Simulation summary

Task: estimate the MS1 result for A15 W (-1% uniaxial strain along [110]).
Answer: cell volume per atom 15.9 Å³ per atom
Experiment gives unstrained W (Pm-3n) a volume of 16.42 Å³/atom (diffraction).

Q: What does PET-OMat-S (machine-learned potential) give for B4 Pu1 Ru1 (space group Cmmm, #65) (+1% uniaxial strain along [010]) (remark: not the ground state)?
A: The cell volume per atom is 10.3 Å³ per atom.

Task: estimate the OFR2 result for Ca3 O7 Re2 (space group I4/mmm, #139).
Answer: cell volume per atom 12.5 Å³ per atom

Task: estimate the mBEEF result for GdGaO3 (space group Pm-3m).
Answer: cell volume per atom 11.1 Å³ per atom

Q: What does DFT (PBEsol) give for Ir2 Ni1 Ru5 (space group R-3m, #166)?
A: The cell volume per atom is 13.6 Å³ per atom.

Task: estimate the DFT (PBEsol) result for O3 Ru1 Sr1 (space group P63mc, #186) (at 10 GPa).
Answer: cell volume per atom 12.0 Å³ per atom
As measured, O3 Ru1 Sr1 (Pnma) at ambient pressure has a volume of 12.08 Å³/atom (diffraction).

Task: estimate the SevenNet-0 (machine-learned potential) result for Ga1 Ge1 In2 La6 (space group F222, #22).
Answer: cell volume per atom 30.6 Å³ per atom

Task: estimate the hybrid DFT (HSE06) result for Ag3 Cd2 Cu1 Ge2 S4 Se4 (space group C2, #5).
Answer: cell volume per atom 24.1 Å³ per atom

Task: estimate the rev-vdW-DF2 result for Ca2 H2 O3 (space group P-3m1, #164).
Answer: cell volume per atom 12.0 Å³ per atom

Task: estimate the DFT (r2SCAN) result for C1 Nb2 V1 (space group P63/mmc, #194).
Answer: cell volume per atom 14.5 Å³ per atom

Task: estimate the DFT (r2SCAN) result for Co1 Pd3 Pt3 (space group R3m, #160) (spins alternating (0001) planes).
Answer: cell volume per atom 14.6 Å³ per atom

Q: What does DFT (r2SCAN) give for Cd1 Pb5 Se3 Te3 (space group P3m1, #156)?
A: The cell volume per atom is 30.9 Å³ per atom.

Task: estimate the DFT (PBEsol) result for Al1 Ga2 Mn6 (space group C2/m, #12) (remark: doubtful).
Answer: cell volume per atom 11.6 Å³ per atom

Q: What does rev-vdW-DF2 give for S1 Se1 (space group P1, #1) (remark: doubtful: it relaxed to a cell whose proportions differ from the given one's by over 8%)?
A: The cell volume per atom is 24.2 Å³ per atom.

Q: What does MACE-MPA-0 (machine-learned potential) give for Cd4 Pb1 S1 Se4 (space group R3m, #160)?
A: The cell volume per atom is 24.2 Å³ per atom.

Task: estimate the PET-OMat-S (machine-learned potential) result for Al1 Au2 Ga1 Ti2 (space group P-4m2, #115).
Answer: cell volume per atom 18.9 Å³ per atom

Q: What does PET-OMat-S (machine-learned potential) give for Sc2Hf2Pd9Pt3 (space group C2/m)?
A: The cell volume per atom is 16.1 Å³ per atom.

Q: What does DFT (PBEsol) give for Al1 Ga1 N4 Sc2 (space group I-4, #82) (-3% uniaxial strain along [110])?
A: The cell volume per atom is 12.4 Å³ per atom.

Q: What does r2SCAN+D3(BJ) give for Mo1 S1 Se3 Ta1 (space group P-3m1, #164) (at 8 GPa)?
A: The cell volume per atom is 18.4 Å³ per atom.

Task: estimate the PBEsol+D3 result for Ge2 Hg1 Mg1 P4 (space group I-4, #82) (+1.2% uniaxial strain along [001]).
Answer: cell volume per atom 21.7 Å³ per atom

Q: What does PET-OMat-S (machine-learned potential) give for Cd5 S1 Se1 Te3 (space group R3m, #160)?
A: The cell volume per atom is 32.9 Å³ per atom.

Q: What does r2SCAN+rVV10 give for Hf2 S5 Te1 W1 (space group P3m1, #156)?
A: The cell volume per atom is 21.9 Å³ per atom.

Task: estimate the rev-vdW-DF2 result for Br2 H2 Se2 Ti1 Zr1 (space group R3m, #160) (-2.25% biaxial strain in the (0001) plane).
Answer: cell volume per atom 17.3 Å³ per atom

Task: estimate the DFT (PBEsol) result for MnFeIr2Co2In2 (space group P-4m2) (P-4m2 order with 67% unlike pairs).
Answer: cell volume per atom 14.1 Å³ per atom